At the DFT-r2SCAN level, LiLu3O5 (lithium lutetium oxide) (P-1) shows a formation energy of -3.50 eV per atom.
According to DFT-r2SCAN, TbMn6GaGe5 (terbium manganese gallium germanide) (P-6m2) has a formation energy of -0.27 eV per atom.
According to r2SCAN+rVV10, SiClF3 (R3m) has a formation energy of -2.90 eV per atom.
As measured, SbSeI (Pnma) has a formation enthalpy of -77.31 kJ/mol, or -0.2671 eV/atom (powder, 298 K, electromotive force). According to optB86b-vdW, SbSeI (antimony selenoiodide) (Pnma) has a formation energy of -0.33 eV per atom.
At the r2SCAN+rVV10 level, CrNbOF5 (P1) shows a formation energy of -3.10 eV per atom.
According to r2SCAN+rVV10, LiSrAs (lithium strontium arsenide) (P63/mmc) has a formation energy of -1.22 eV per atom.
According to DFT-r2SCAN, Li2Rh intermetallic (Fm-3m) has a formation energy of 0.50 eV per atom.
According to DFT-r2SCAN, Sr2BN2(N3) (P4/mmm) has a formation energy of -0.74 eV per atom.
According to DFT-r2SCAN, Li3V2O5 (P-1) has a formation energy of -2.53 eV per atom.
According to r2SCAN+U, Fe3SbO6 (P1) has a formation energy of -1.62 eV per atom.
According to DFT-HSE06, Nb(BO3)(TeO3) (P-1) has a formation energy of -2.05 eV per atom.
At the DFT-PBEsol level, MnVO3F3 (R3) shows a formation energy of -2.28 eV per atom.
According to r2SCAN+rVV10, Cs4HfTe4 (cesium hafnium telluride) (P-43m) has a formation energy of -1.22 eV per atom.
According to DFT-r2SCAN, MgTcGe4 (I4/mcm) has a formation energy of -0.10 eV per atom.
At the DFT-r2SCAN level, Pm4Bi2O9 (C2/m) shows a formation energy of -2.86 eV per atom.
According to DFT-r2SCAN, LaIrGa2 intermetallic (Cmcm) (without spin polarization) has a formation energy of -0.79 eV per atom.
At the DFT-r2SCAN level, LaMn2Au4 intermetallic (I4/mmm) shows a formation energy of -0.61 eV per atom.
At the r2SCAN+rVV10 level, K2CN2 (potassium cyanamide) (C2/m) shows a formation energy of -0.63 eV per atom.
According to DFT-r2SCAN, Li3SmTl4 intermetallic (P4/mmm) has a formation energy of -0.30 eV per atom.
Experimentally, CaSn (Cmcm) has a formation enthalpy of -38 kcal/mol (298 K). At the DFT-PBE level, CaSn intermetallic (Pm-3m) shows a formation energy of -0.58 eV per atom.
At the r2SCAN+U level, Rb2SnF6 (rubidium hexafluorostannate) (Fm-3m) shows a formation energy of -2.98 eV per atom.
According to DFT-PBE, Zr6Os7Si5 (P-62m) has a formation energy of -0.74 eV per atom.
According to DFT-PBE, LuAgSn intermetallic (P63mc) has a formation energy of -0.50 eV per atom.
At the DFT-PBE level, Hg2GaF5 (mercury gallium fluoride) (Immm) shows a formation energy of -1.90 eV per atom.
At the DFT-HSE06 level, MgInPTe (Pmn21) shows a formation energy of -0.64 eV per atom.
According to DFT-HSE06, SrRu2O6 (strontium ruthenium oxide) (P-31m) has a formation energy of -1.50 eV per atom.
At the r2SCAN+U level, NaMnAsPO7 (P1) shows a formation energy of -2.06 eV per atom.
According to DFT-PBE, cubic lithium zinc antimonide has a formation energy of -0.38 eV per atom.
At the DFT-r2SCAN level, Sr2NdZn6 intermetallic (Imma) shows a formation energy of -0.32 eV per atom.
According to r2SCAN+U+rVV10, Ca2FeSeCl4 (P-1) has a formation energy of -2.09 eV per atom.
At the r2SCAN+U level, Ra5Ni5F29 (radium nickel fluoride) (P1) shows a formation energy of -2.67 eV per atom.
At the DFT-r2SCAN level, KIOF4 (Pm) shows a formation energy of -1.87 eV per atom.